DFT results

GeO(SO4) in #15; DFT-HSE06; calculated band-gap energy 5.56 eV
lead-zinc melilite (Pb2ZnSi2O7); DFT-HSE06; calculated band-gap energy 4.05 eV
Li2PbF6 in R-3; DFT-HSE06; calculated band-gap energy 5.28 eV
Y2CF2 in #164; an optimally tuned hybrid with spin-orbit coupling; calculated band-gap energy 2.10 eV
KBaScGe2O7 in #9; DFT-r2SCAN; calculated band-gap energy 4.60 eV
ordered W0.5Mo0.5O3 in #31; DFT-HSE06; calculated band-gap energy 2.65 eV
Rb3MoO4(OH) in #5; DFT-HSE06; calculated band-gap energy 4.66 eV
ZnIn2S4 in I-4; DFT-HSE06; calculated band-gap energy 2.66 eV; vs experimental value: ZnIn2S4 (phase not stated): band gap = 2.6 eV (single crystal, photoelectric measurements)
scandium gallium oxide ScGaO3 in #194; DFT-HSE06; calculated band-gap energy 4.71 eV
Er4Cu(C2O4)2(HPO3)4(OH)·7H2O in #1; DFT-HSE06 (remark: 4f levels left out); calculated band-gap energy 3.62 eV
Pr2Co2Si2I in #139; DFT-r2SCAN (remark: 4f levels left out); calculated band-gap energy 0.00 eV
RbBeVO4 in F-43m; PBE0; calculated band-gap energy 5.81 eV
cubic BAs in F-43m; DFT-HSE06; calculated band-gap energy 1.83 eV; vs experimental value: band gap = 1.82 eV (cubic (zinc blende), single crystal, 300 K, UV-visible absorption)
thorium(II) oxide in #129; r²SCAN+rVV10; calculated band-gap energy 0.00 eV
calcium tungsten hydride Ca6WH12 in #148; DFT-HSE06; calculated band-gap energy 1.08 eV
Rb3AlS3 in C2/m; DFT-HSE06; calculated band-gap energy 3.76 eV
sodium gadolinium sulfide in #12; DFT-r2SCAN; calculated band-gap energy 2.50 eV; vs experimental value: NaGdS2 (R-3m): optical gap = 3.76 eV (at room temperature, from photoluminescence excitation spectra, on an Eu-doped single crystal)
samarium iridium silicide SmIr2Si2 in #139; DFT-r2SCAN (remark: 4f levels left out); calculated band-gap energy 0.00 eV
ordered Mg0.75Zn0.25O in #65; an optimally tuned hybrid with spin-orbit coupling; calculated band-gap energy 6.68 eV
thallium bismuth oxide TlBiO2 in #119; DFT-HSE06; calculated band-gap energy 1.12 eV
KLiS in P4/nmm; r²SCAN+rVV10; calculated band-gap energy 3.75 eV
Lu2Te3 in Cmc21; DFT-HSE06; calculated band-gap energy 1.25 eV
rhodium tantalum oxide RhTaO4 in #109; DFT-r2SCAN; calculated band-gap energy 1.33 eV
TcPd9CAs in Pmmm; DFT-r2SCAN; calculated band-gap energy 0.00 eV